crystal; space group; system; functional; V/N [Å^3/atom]; measured
ZnMg₅Se; P4/mmm; -; r2SCAN+rVV10; 21.7; -
Rh₃K₃Te₅Se; Cm; -; r²SCAN; 27.3; -
InIrNb; P-62m; -; SG4; 16.9; -
WMo3Se8; P-6m2; +1.5% uniaxial strain along [11-20]; rVV10; 21.5; -
Ge₃S₅Se; Cm; -; rVV10; 21.0; -
Zn₂CdMg₂Se₅; R3m; -; r²SCAN; 25.3; -
AuKC₂; P4₂/mmc; -; TPSS; 26.7; -
Zn₂BeMgO₄; I-42m; -; r²SCAN; 10.4; -
CaLaPd6Au4; Immm; -; MACE-MPA-0 (machine-learned potential); 19.8; -
Mo₂VWS₈; P-6m2; -; rVV10; 18.4; -
AuCu; P-3m1; -; GGA-PBEsol; 14.6; AuCu (P4/mmm): volume 14.39 Å³/atom (diffraction)
sphalerite ZnSe; -; 0.5 GPa; HSE; 23.0; ZnSe (F-43m) at ambient pressure: volume 22.55 Å³/atom (diffraction)
Be₄HgSTe₄; R3m; -; PET-MAD-S 1.6 (machine-learned potential); 23.1; -
NbSc₂LiO₆; R3; -; HSE; 11.6; -
rhombohedral Ni₃C; -; uniaxial [11-20] strain of +2%; BEEF-vdW; 10.1; -
Ti₃Si₂; P4/mbm; -; HISS; 14.8; -
AlScZn₃S₆; R3m; -; HSE06+D3(BJ); 19.6; -
MgZn5O6; P-3m1; -; MACE-MPA-0 (machine-learned potential); 10.1; -
LN-type SnZnO₃; -; (11-20)-plane biaxial strain: +3%; rigid-ion Morse (force field); 11.5; -
GaCdInZnSr; C2; -; HSE; 24.2; -
TiSi; Fm-3m; -; SCAN; 16.4; -
full-Heusler Ru₂TiSi; -; -; LDA; 12.8; -
Cd₂Rb₂F₄BrCl; I4mm; 1 GPa; MACE-MPA-0+D3(BJ) (machine-learned potential); 23.6; -
YCuGa5; P4/mmm; -; r2SCAN-L; 18.0; -
Be₄TeSe₃; Amm2; -; MACE-MPA-0 (machine-learned potential); 19.9; -
VRb₂F₄; I4/mmm; (001)-plane biaxial strain: +0.5%; GGA-PBEsol; 16.9; -
Al₇P₅Sb₂; R3m; -; GFN1-xTB (tight binding); 22.3; -
GaBP₂; P-4m2; uniaxial [100] strain of +1.6%; r²SCAN; 15.8; -
KZnAs; P-6m2; -; HSE; 27.0; KZnAs (P63/mmc): volume 26.43 Å³/atom (diffraction)
FrScO2; I-42d; -; PET-MAD-S 1.6+D3(BJ) (machine-learned potential); 21.4; -
L21 Mn₂VSi; -; 7.5 GPa; GGA-PBEsol; 10.7; -
Sn₂HfO₆; P-31m; -; r2SCAN+D3(BJ); 12.0; -